With MACE-MPA-0 (machine-learned potential), we obtain for K3SbO4 (space group I-43m) a heat of formation of -1.64 eV/atom. Calculations on CeRh2As2 (space group P4/nmm) with PBE yield a calculated density of 8.993 g/cm³, an average nearest-neighbor distance ⟨dNN⟩ of 2.613 Å, a cell parameter a of 4.284 Å, a unit-cell edge length c of 9.975 Å and a ⟨d⟩ from the Ce site to its 16 NNs of 3.274 Å. Measurements on it find a = 4.282, c = 9.848 Å (tetragonal CaBe2Ge2-type, x-ray diffraction with Rietveld refinement). Calculations on Ta3NbN4O4 (space group Cm) ((100) plane strained biaxially by -3%, remaining dimensions unchanged) with r²SCAN yield a hole conductivity effective mass (directional harmonic mean) of 1.011 mₑ and an average in-plane normal stress (+ tensile, − compressive) of -18.15 GPa. Calculations on Ga3AlAs4 (space group P3m1) (P = 3 GPa) with PBE yield a hole conductivity effective mass (directional harmonic mean) of 0.129 mₑ.